DFT results

zincblende AlSb by PBE → calculated band gap 1.25 eV [expt.: band gap = 1.68 eV (27 K)]
PbSSeSn, ultrathin sheet, +2.25% biaxial strain in its plane by HSE06@PBE → calculated band gap 1.26 eV
Cu2O6TiW [R3], at 6 GPa by PBEsol → calculated band gap 1.01 eV
HfO6SnSr2 [Fm-3m] by r2SCAN+rVV10 → calculated band gap 4.45 eV
CdO2Sn, ultrathin sheet by PBEsol → calculated band gap 1.72 eV
C2TaW [Pmm2] by PBE → calculated band gap 0.00 eV
Ga3O6Sc [Cm] by PBE → calculated band gap 2.87 eV
ordered In0.75Al0.25As [Amm2] by PBE → calculated band gap 0.00 eV
Al2O6TiY [R32] by PBEsol → calculated band gap 0.00 eV
As2Ga4NP [Amm2] by PW91 → calculated band gap 0.00 eV
MoO8SnTe [P3m1] by PBE+D3(BJ) (remark: doubtful) → calculated band gap 1.54 eV
MoSi6W2 [C222], at 16 GPa by PBE → calculated band gap 0.00 eV
AgAu2Sb2 [I4/mmm] by PBE → calculated band gap 0.00 eV
Br3Cd2Ge2N3 [R3], on the lattice of Cd2Ge2N3Cl3 by HSE06 → calculated band gap 1.12 eV
B2MgO6Ti [R-3] by r²SCAN → calculated band gap 3.37 eV
ordered Mg0.5Zn0.5SiO3 [R3] by HSE06 → calculated band gap 6.66 eV
Ge3Si7 [Cm], +4.5% shear strain between [001] and [010] by LDA (remark: doubtful: the gap is so narrow that the bands may be crossed or inverted) → calculated band gap 0.06 eV [expt.: Si0.7Ge0.3 (alloy, amorphous): optical gap = 1.5 eV (film, hydrogenated (a-SiGe:H), Tauc plot)]
CSi3 [Fmm2] by PBE → calculated band gap 0.00 eV
HgGeBi2 [P3m1], on the lattice of HgSiBi2 by PW91 → calculated band gap 0.00 eV
ordered CaBr1.5Cl0.5 [Pm], +2.4% uniaxial strain along [001], other dimensions held by r²SCAN → calculated band gap 5.11 eV
MoTe2, sheet, +2.4% biaxial strain in its plane by PBEsol → calculated band gap 1.00 eV
AgPbPt [Imma], +2.25% shear strain between [010] and [100] by PBEsol → calculated band gap 0.00 eV
Ge6SSe2Te3 [C2] by HSE06@PBE → calculated band gap 0.63 eV
RuCoPtSi6 [Imm2] by LDA → calculated band gap 0.00 eV
Mo2NbW2 [Fmmm], -1% biaxial strain in the (100) plane by PBEsol → calculated band gap 0.00 eV
hexagonal Na3P [P63/mmc] by HSEsol → calculated band gap 1.07 eV
AgCuNiSn [Pmn2_1] by PBE → calculated band gap 0.00 eV
ordered Cd0.5Zn0.5S [P-4m2], -4.5% biaxial strain in the (001) plane, other dimensions held by PBE → calculated band gap 1.58 eV
wurtzite ZnTe [P63mc] by PBEsol+D3 → calculated band gap 1.69 eV [expt.: ZnTe (P63mc): band gap = 2.3 eV (nanostructure, micro-photoluminescence of single nanowires at room temperature)]
GeSbScTe4 [R3m], +2% biaxial strain in the (0001) plane by optB88-vdW (remark: doubtful: the gap is so narrow that the bands may be crossed or inverted) → calculated band gap 0.05 eV
rutile-type ZrO2 [P42/mnm] by PBE → calculated band gap 3.69 eV [expt.: ZrO2 (phase not stated): band gap = 5.68 eV]
BrIMg [P3m1], +1.6% uniaxial strain along [11-20] by PBE → calculated band gap 3.18 eV